{"compound": "MgHf2Ni2", "space_group": "P4/mbm", "method": "r2SCAN", "lattice parameter a [Å]": 7.249, "unit-cell edge length c [Å]": 3.171, "volumetric mass density [g cm⁻³]": 9.939, "mean nearest-neighbour distance [Å]": 2.671, "shortest interatomic distance d_min [Å]": 2.596}
{"compound": "As2S2Se", "system": "sheet", "method": "r2SCAN", "lattice parameter a [Å]": 9.654, "cell parameter along the b axis [Å]": 11.70, "thickness between the outermost atoms [Å]": 3.462}
{"compound": "γ-sodium molybdate", "method": "HSE06", "lattice parameter a [Å]": 6.444, "cell parameter along the b axis [Å]": 10.50, "unit-cell edge length c [Å]": 12.71}
{"compound": "NaZnSeH", "space_group": "R-3m", "method": "r2SCAN", "lattice parameter a [Å]": 3.958, "unit-cell edge length c [Å]": 32.30}
{"compound": "RhRuTaGe", "space_group": "I-4m2", "method": "r2SCAN", "lattice parameter a [Å]": 4.010, "unit-cell edge length c [Å]": 7.310, "volumetric mass density [g cm⁻³]": 12.93, "mean nearest-neighbour distance [Å]": 2.713, "shortest interatomic distance d_min [Å]": 2.713}
{"compound": "θ-Al2O3", "space_group": "C2/m", "system": "Cd substituting for Al (4-fold site), 1 in 16", "method": "r2SCAN", "lattice parameter a [Å]": 11.89, "cell parameter along the b axis [Å]": 2.940, "unit-cell edge length c [Å]": 5.707, "average distance from the dopant site to its 4 nearest neighbors [Å]": 2.056, "relative change in volume per atom [%]": 3.158}
{"compound": "GaBP2", "space_group": "Pmc21", "system": "Hg substituting for Ga, 1 in 8", "method": "r2SCAN", "lattice parameter a [Å]": 3.435, "cell parameter along the b axis [Å]": 6.251, "unit-cell edge length c [Å]": 5.865, "average distance from the dopant site to its 4 nearest neighbors [Å]": 2.451, "relative change in volume per atom [%]": 0.851}
{"compound": "Al2C", "space_group": "P63/mmc", "method": "r2SCAN", "lattice parameter a [Å]": 3.121, "unit-cell edge length c [Å]": 9.332}
{"compound": "TiPtAuCu", "space_group": "I-4m2", "method": "r2SCAN", "lattice parameter a [Å]": 3.928, "unit-cell edge length c [Å]": 7.667}
{"compound": "Al3GaIn2As6", "space_group": "P1", "system": "Si-for-Al substitution (Si_Al) (site 2 of 3), 1-in-12 replacement", "method": "r2SCAN", "lattice parameter a [Å]": 4.110, "cell parameter along the b axis [Å]": 8.253, "unit-cell edge length c [Å]": 9.178, "average distance from the dopant site to its 4 nearest neighbors [Å]": 2.412, "relative change in volume per atom [%]": 0.199}
{"compound": "Sc4Ir2Au", "space_group": "R-3m", "system": "Mg substituting for Sc (11-fold site), 1 in 16", "method": "r2SCAN", "lattice parameter a [Å]": 4.587, "unit-cell edge length c [Å]": 22.04, "average distance from the dopant site to its 11 nearest neighbors [Å]": 2.972, "relative change in volume per atom [%]": -0.572}
{"compound": "In2Ga2As3Sb", "space_group": "Pmm2", "system": "Hg substituting for Ga (next to 4 As), 1 in 8", "method": "r2SCAN", "lattice parameter a [Å]": 4.249, "cell parameter along the b axis [Å]": 8.486, "unit-cell edge length c [Å]": 6.060, "average distance from the dopant site to its 4 nearest neighbors [Å]": 2.655, "relative change in volume per atom [%]": 1.059}
{"compound": "InAu", "space_group": "P63/mmc", "method": "r2SCAN", "lattice parameter a [Å]": 4.283, "unit-cell edge length c [Å]": 5.630}
{"compound": "Co2NdAs2", "space_group": "I4/mmm", "method": "PBEsol", "lattice parameter a [Å]": 3.940, "unit-cell edge length c [Å]": 10.25, "volumetric mass density [g cm⁻³]": 8.598, "mean nearest-neighbour distance [Å]": 2.463, "shortest interatomic distance d_min [Å]": 2.303, "experimental value": "a = 4.006, c = 10.078 Å (295 K, powder X-ray diffraction)"}
{"compound": "CaRu2As2", "space_group": "I4/mmm", "method": "r2SCAN", "lattice parameter a [Å]": 4.183, "unit-cell edge length c [Å]": 10.37, "volumetric mass density [g cm⁻³]": 7.179, "mean nearest-neighbour distance [Å]": 2.585, "shortest interatomic distance d_min [Å]": 2.414}
{"compound": "In6TeS2Se3", "space_group": "P3m1", "system": "P-for-S substitution (P_S) (site 1 of 2), 12.5% P doping", "method": "r2SCAN+D3(BJ)", "lattice parameter a [Å]": 4.042, "unit-cell edge length c [Å]": 24.96, "average distance from the dopant site to its 3 nearest neighbors [Å]": 2.524, "relative change in volume per atom [%]": 0.109}
{"compound": "ordered Hf0.5Zr1.5CN", "space_group": "Pmm2", "system": "Ti-for-Zr substitution (Ti_Zr) (site 3 of 3), 1-in-12 replacement", "method": "r2SCAN", "lattice parameter a [Å]": 3.267, "cell parameter along the b axis [Å]": 4.595, "unit-cell edge length c [Å]": 6.548, "average distance from the dopant site to its 6 nearest neighbors [Å]": 2.281, "relative change in volume per atom [%]": -1.219}
{"compound": "Ni5Mn2Si", "space_group": "Pbam", "system": "Fe-for-Mn substitution (Fe_Mn), 1-in-8 replacement", "method": "r2SCAN", "lattice parameter a [Å]": 4.960, "cell parameter along the b axis [Å]": 9.805, "unit-cell edge length c [Å]": 3.712, "average distance from the dopant site to its 12 nearest neighbors [Å]": 2.515, "relative change in volume per atom [%]": -0.112}
{"compound": "LaYRu4", "space_group": "F-43m", "method": "PBEsol", "lattice parameter a [Å]": 7.534}
{"compound": "CuNi4Zr", "space_group": "F-43m", "system": "Pd-for-Ni substitution (Pd_Ni), 1-in-16 replacement", "method": "r2SCAN", "lattice parameter a [Å]": 6.708, "average distance from the dopant site to its 6 nearest neighbors [Å]": 2.445, "relative change in volume per atom [%]": 1.971}
{"compound": "Ta3Si4", "space_group": "I4/mmm", "method": "r2SCAN", "lattice parameter a [Å]": 3.319, "unit-cell edge length c [Å]": 19.27, "volumetric mass density [g cm⁻³]": 10.25, "mean nearest-neighbour distance [Å]": 2.698, "mean Ta–neighbor distance (10 nearest neighbors) [Å]": 2.742}
{"compound": "PbGeI4", "space_group": "C2/m", "method": "r2SCAN+rVV10", "lattice parameter a [Å]": 14.22, "cell parameter along the b axis [Å]": 4.364, "unit-cell edge length c [Å]": 7.689, "volumetric mass density [g cm⁻³]": 5.579, "mean nearest-neighbour distance [Å]": 3.059, "angle β between the conventional lattice vectors a and c [°]": 100.7}
{"compound": "palladium silicide", "space_group": "P31m", "method": "r2SCAN", "lattice parameter a [Å]": 6.471, "unit-cell edge length c [Å]": 3.500}
{"compound": "Hf5Ge3", "space_group": "P63/mcm", "system": "Cr-for-Ge substitution (Cr_Ge), 1-in-12 replacement", "method": "r2SCAN", "lattice parameter a [Å]": 7.944, "unit-cell edge length c [Å]": 5.565, "average distance from the dopant site to its 11 nearest neighbors [Å]": 2.846, "relative change in volume per atom [%]": 0.138}
{"compound": "MgCd2STe2", "space_group": "P3m1", "system": "V substituting for Cd (next to 3 S and 1 Te), 1 in 8", "method": "r2SCAN", "lattice parameter a [Å]": 4.440, "unit-cell edge length c [Å]": 10.85, "average distance from the dopant site to its 4 nearest neighbors [Å]": 2.544, "relative change in volume per atom [%]": -1.264}
{"compound": "ScF3", "space_group": "Pm-3m", "system": "H substituting for F, 1 in 24", "method": "HSE06", "lattice parameter a [Å]": 4.029, "average distance from the dopant site to its 2 nearest neighbors [Å]": 1.987, "relative change in volume per atom [%]": -0.347}
{"compound": "MgRb3H5", "space_group": "I4/mcm", "system": "Na-for-Rb substitution (Na_Rb) (8-fold site), 1-in-12 replacement", "method": "HSE06", "lattice parameter a [Å]": 7.876, "unit-cell edge length c [Å]": 12.32, "relative change in volume per atom [%]": -1.525}
{"compound": "ZnBa4", "space_group": "I4/m", "method": "r2SCAN", "lattice parameter a [Å]": 10.99, "unit-cell edge length c [Å]": 4.214, "volumetric mass density [g cm⁻³]": 4.009, "mean nearest-neighbour distance [Å]": 3.500, "mean Zn–neighbor distance (8 nearest neighbors) [Å]": 3.500}
{"compound": "FeSc6Se2", "space_group": "P-62m", "method": "r2SCAN", "lattice parameter a [Å]": 7.392, "unit-cell edge length c [Å]": 3.710, "volumetric mass density [g cm⁻³]": 4.574, "mean nearest-neighbour distance [Å]": 2.756, "shortest interatomic distance d_min [Å]": 2.570}
{"compound": "MgZn3SSe3", "space_group": "Cm", "system": "Au substituting for Mg, 1 in 4", "method": "r2SCAN", "lattice parameter a [Å]": 14.76, "cell parameter along the b axis [Å]": 4.000, "unit-cell edge length c [Å]": 6.916, "average distance from the dopant site to its 4 nearest neighbors [Å]": 2.528, "relative change in volume per atom [%]": -0.202}
{"compound": "AlCo3Nb2", "space_group": "P63/mmc", "method": "r2SCAN", "lattice parameter a [Å]": 4.879, "unit-cell edge length c [Å]": 7.576, "volumetric mass density [g cm⁻³]": 8.285, "mean nearest-neighbour distance [Å]": 2.482, "shortest interatomic distance d_min [Å]": 2.353}
{"compound": "Al2HgPo4", "space_group": "I-4", "method": "r2SCAN", "lattice parameter a [Å]": 6.403, "unit-cell edge length c [Å]": 12.25}